First-principles data

We ran r²SCAN on ordered In₀.₂Ga₀.₂Al₀.₆Sb (R3m) (R3m-ordered, unlike-pair fraction 14%) and found that its atomic volume is 30.5 Å3/atom. We ran B1WC on cesium hexafluoromanganate(IV) (Cs₂MnF₆) (P3̄m1) and found that its maximum local spin moment is 2.814 Bohr magnetons. When ordered PbS₀.₄Se₀.₂Te₀.₄ (C2/m) is calculated with HSE, the computed smallest direct gap is 0.978 eV. We ran N12 on B₄CoCr₆Fe (Amm2) (under biaxial strain of -0.8% in the (001) plane) and found that its mean density of states in a window of roughly ±0.4 eV centred on EF is 0.806 states/eV per atom. We ran r²SCAN on Sr2YO3 (P-3m1) (P-3m1 order with 17% unlike pairs) and found that its mean density of states in a window of roughly ±0.4 eV centred on EF is 0.188 states/eV per atom and its configurational energy relative to the ordered P3̄m1 structure containing 33% unlike pairs is 10.27 meV per atom. When ordered Cs₀.₅Rb₀.₅CaAs (P4mm) is calculated with r²SCAN, the me* is 0.25 m₀. We ran vdW-DF-C09 on 1T-HfS2 (P-3m1) (-2% uniaxial strain along [0001]) and found that its computed smallest direct gap is 1.612 eV. We ran HLE17 on a 2D slab of indium(III) bromide (InBr₃) (remark: doubtful) and found that its directional harmonic mean hole mass ⟨1/mh*⟩⁻¹ is 2.462 m₀. We ran r2SCAN+D3(BJ) on Ga4BP5 (R3m) (at 6 GPa) and found that its directional harmonic mean hole mass ⟨1/mh*⟩⁻¹ is 0.244 m₀. We ran HSE on W2Ta3Ni (P4/mmm) (+2.25% shear strain between [001] and [100]) and found that its mean density of states in a window of roughly ±0.2 eV centred on EF is 0.693 states/eV per atom, its ΔE vs. the undeformed cell is 1.836 meV per atom and its τ is 1.589 GPa. We ran TM on LiLuS₂ (R3̄m) (under biaxial strain of -4.5% in the (0001) plane) and found that its directional harmonic mean hole mass ⟨1/mh*⟩⁻¹ is 0.517 m₀, its ΔE vs. the undeformed cell is 47.64 meV per atom and its ⟨σ∥⟩ (tension positive) is -8.474 GPa. When AsFe₃ (Pm3̄n) is calculated with GGA-PBEsol, the atomic volume is 11.7 Å3/atom. When RbCuAg2Se2 (C2/m) is calculated with PET-OMat-S (machine-learned potential), the atomic volume is 31.6 Å3/atom. In experiments on O4SbTa (Pna21), the band gap is 3.7 eV (powder, diffuse reflectance). When O₄SbTa (Cmc2₁) is calculated with WC, the computed energy gap is 2.68 eV. We ran sX-LDA on ordered Hf₀.₇₅Zr₀.₂₅S₁.₂₅Te₀.₇₅ (P3m1) (biaxially strained by +2.4% in the (0001) plane, cell otherwise fixed) (remark: doubtful: the gap is so narrow that the bands may be crossed or inverted) and found that its computed smallest direct gap is 0.470 eV. Measurements on MnAlGe (Cu2Sb type, P4/nmm) find a saturation moment per atom of 0.567 μB (spontaneous moment). When manganese aluminum germanide (MnAlGe) (Pmmn) (90° spiral magnetic order) is calculated with LDA, the net magnetization is 0.00 μB/atom. We ran r²SCAN on Ge4SnSe2Te3 (R3m) and found that its enthalpy of formation is -0.11 eV per atom. We ran r2SCAN+D3(BJ) on Pt₂Se₄Te₂Ti (Cm) and found that its density is 8.029 g/cm^3, its ⟨dNN⟩ is 2.535 angstrom, its a is 18.98 angstrom, its cell parameter along the b axis is 3.750 angstrom, its unit-cell edge length c is 5.864 angstrom and its conventional unit-cell parameter β is 90.37 deg. We ran rev-vdW-DF2 on Ge₄Ir₈Li₃Zn (I4/mmm) and found that its mean density of states in a window of roughly ±0.4 eV centred on EF is 0.239 states/eV per atom. We ran PET-OMAD-S (machine-learned potential) on MoNb₂Si₄Zr (R3̄m) and found that its elastic modulus C44 is 100.1 GPa, its Poisson's ratio (Voigt–Reuss–Hill average) is 0.403, its polycrystalline longitudinal sound velocity is 5.568 km/s, its aggregate shear-wave velocity VS is 2.248 km/s and its Debye temperature derived from elastic moduli is 296.3 K. When Sc5Pt4Li (P4/mmm) is calculated with MACE-MPA-0 (machine-learned potential), the minimum optical phonon frequency ω_min at the Γ point (imaginary modes negative) is 38.48 cm⁻¹. We ran PET-OMat-S (machine-learned potential) on GeInZr₂ (P4/mmm) and found that its enthalpy of formation is -0.44 eV per atom. We ran GW (G₀W₀@r2SCAN) on Mo₂ReTe₈V (Imm2) (under biaxial strain of +1% in the (010) plane) and found that its computed energy gap is 0.71 eV. We ran WC on ZrNbCoSi2 (I-4m2) and found that its mean density of states in a window of roughly ±0.2 eV centred on EF is 0.725 states/eV per atom, its spin polarization P close to the Fermi level is -6.46 % and its maximum local spin moment is 1.080 Bohr magnetons.